- BiInSb2S6 in R3m, No. 160, under an applied pressure of 2 GPa: PBE+D3(BJ) lattice constant a 3.872 Å, lattice constant c 52.38 Å, density 5.566 g/cm³, mean distance to the nearest neighbour 2.670 Å, mean distance from the S site to its first shell of neighbours 2.745 Å
- BiTiO3 in R3m: AM05 density of states within about 0.2 eV of the Fermi level 0.630 states/eV per atom
- Si2GeSn in Cm, -3.6% uniaxial strain along [100]: RPBE+SOC theoretical band gap 0.00 eV
- In3Al3PAs5 in P3m1, No. 156, ε_biax = +3% in the (0001) plane, all other strains zero: PET-OMAD-S (machine-learned potential) energy relative to the unstrained cell 19.45 meV/atom, mean in-plane stress, positive in tension 3.885 GPa
- InAl2N3 in Cm, No. 8, +1.6% (100) biaxial strain: HSE06@PBE theoretical smallest direct gap 2.842 eV
- La2O2Se in P-3m1, No. 164, -2% axial strain in the [0001] direction: PET-OMat-S (machine-learned potential) volume 20.8 Å³ per atom; vs measured: unstrained La2O2Se (P-3m1): volume = 20.44 Å³/atom (diffraction)
- BaCaNb2O6 in P4/mmm, No. 123, shear strain of +3.6% between the [001] and [110] directions: MACE-MPA-0 (machine-learned potential) energy relative to the unstrained cell 2.150 meV/atom, shear stress 1.407 GPa
- BaNiHfO4 in I4mm, No. 107: PBE (remark: doubtful: it includes the strain energy of another functional's geometry) formation energy -2.29 eV per atom
- Sr2HfSiO6 in P4/mmm, No. 123, under an applied pressure of 5 GPa: PBEsol (remark: doubtful) electron effective mass 0.47 electron masses
- As2OTe2 in P4/nmm, at 4 GPa: PBE+D3 (remark: doubtful) density of states within about 0.2 eV of the Fermi level 0.136 states/eV per atom
- W2Ta in Fmmm, No. 69: LDA (remark: doubtful: it includes the strain energy of another functional's geometry) formation energy -0.04 eV per atom
- TaNbRu2Co2 in Imm2, No. 44: PBEsol density of states within about 0.2 eV of the Fermi level 1.346 states/eV per atom
- Co2Fe3 in R-3m, No. 166: PBE formation energy 0.08 eV per atom
- bcc Mo: PBEsol volume 15.3 Å³ per atom; vs measured: volume = 15.59 Å³/atom (diffraction)
- Co2PtPd in Pmmm, No. 47, -0.75% (001) biaxial strain: PBEsol volume 12.7 Å³ per atom
- Ti10Ge5Si in Amm2, No. 38, +1% (100) biaxial strain: PBEsol longest distance from Ti to its first shell of neighbours 3.313 Å, strain normal to the (100) plane -0.377 %